Simulation summary

## AgInSTe in I2₁2₁2₁, orthorhombic
GGA-PBEsol results
remark: doubtful: the gap is so narrow that the bands may be crossed or inverted
calculated smallest valence-to-conduction band gap at the same k-point: 0.141 eV

## Lu2O3 in R-3c
revPBE+D3(BJ) results
calculated smallest valence-to-conduction band gap at the same k-point: 4.807 eV
experiment: Lu2O3 (Ia-3): band gap = 5.79 eV (optical spectra)

## TiSiO4 in Cmmm, on the lattice of GeSiO4
revPBE results
calculated smallest valence-to-conduction band gap at the same k-point: 0.990 eV

## ordered ZnSn₀.₅Ge₀.₅O₃ in R3, rhombohedral
HSE06@PBE results
calculated smallest valence-to-conduction band gap at the same k-point: 4.110 eV

## ZnBi₂Te₄, isolated sheet, +1.2% biaxial strain in its plane
HSE06@PBE results
calculated smallest valence-to-conduction band gap at the same k-point: 1.472 eV

## Pb₃SnS₄ in P4/mmm, tetragonal, +2.4% biaxial strain in the (110) plane, other dimensions held
PBE0 results
calculated smallest valence-to-conduction band gap at the same k-point: 1.022 eV

## HfS₂, isolated sheet, on the lattice of HfSe2
HSE results
calculated smallest valence-to-conduction band gap at the same k-point: 3.075 eV

## InScAlAs3 in Imm2
GGA-PBEsol results
calculated smallest valence-to-conduction band gap at the same k-point: 1.115 eV